DFT results

Q: What does HISS give for MoSi5Sn6 [P3m1]?
A: The net moment is 0.17 μB/atom.

Task: estimate the r²SCAN result for AgCu₂Ni₂Pd [Cmmm].
Answer: net moment 0.20 μB/atom

Q: What does LDA give for zinc-blende MnO?
A: The net moment is 1.93 μB/atom.

Task: estimate the HSE06 result for CoPt3 [Pm-3m] (-3% biaxial strain in the (001) plane).
Answer: net moment 0.85 μB/atom
In experiments on unstrained Co0.25Pt0.75 (Pm-3m), the saturation moment per atom is 0.61 μB.

Q: What does LDA+SOC give for IrO₄Pd [Cmmm] ((001) in-plane biaxial strain of +1.5%)?
A: The net moment is 0.00 μB/atom.

Q: What does PBEsol give for Ni₂Si₂V [I4/mmm]?
A: The net moment is 0.19 μB/atom.

Q: What does r²SCAN give for Co₂SnZn [I4/mmm]?
A: The net moment is 0.31 μB/atom.

Q: What does v2-sregTM give for Cr2Ni3Pt3 [Fmmm]?
A: The net moment is 0.55 μB/atom.

Q: What does r²SCAN give for Al₃Co₂Ir [P4/mmm]?
A: The net moment is 0.10 μB/atom.

Q: What does HSE06 give for SrCuFeB2 [I-4m2]?
A: The net moment is 0.44 μB/atom.

Q: What does PBEsol give for Mg₂O₃V [C2/m]?
A: The net moment is 0.00 μB/atom.

Q: What does WC give for GeNi₁₀Si [P-1]?
A: The net moment is 0.00 μB/atom.

Task: estimate the LDA result for LaCeTiAlO6 [R3].
Answer: net moment 0.20 μB/atom

Q: What does LDA (VWN) give for Ti3RuAg4 [P4/mmm] (on the lattice of Ti3RuPd4)?
A: The net moment is 0.04 μB/atom.

Q: What does mBEEF give for O₈Sn₂TiV [Immm]?
A: The net moment is 0.08 μB/atom.

Q: What does r2SCAN+SOC give for rutile CrO₂ (remark: not the ground state)?
A: The net moment is 0.00 μB/atom.
When it is measured, the saturation moment per atom is 0.677 μB (extrapolated to 0 K).

Q: What does r²SCAN give for AlCo₃Ti₂ [P4/mmm]?
A: The net moment is 0.36 μB/atom.

Task: estimate the HSE12 result for Ag₄CoFePd₆ [I4/mmm] (remark: not the ground state).
Answer: net moment 0.60 μB/atom

Task: estimate the PBEsol result for Sc₂Se₄Ti [Cmmm] (in the Sc₂HfSe₄ lattice).
Answer: net moment 0.12 μB/atom

Q: What does BLYP give for CoIr₂Ni [C2/m]?
A: The net moment is 0.62 μB/atom.

Q: What does MS2 give for Ti2AlCu [P4/mmm] (on the lattice of Ti2AlAg)?
A: The net moment is 0.48 μB/atom.

Task: estimate the r2SCAN+rVV10 result for Cd₂CuGaO₄ [I-42m].
Answer: net moment 0.02 μB/atom

Q: What does TM give for FePdZr₄ [P4/mmm]?
A: The net moment is 0.16 μB/atom.

Q: What does mBEEF give for MgNiPt₂ [Cmmm] (+4.5% [010]/[100] shear strain)?
A: The net moment is 0.28 μB/atom.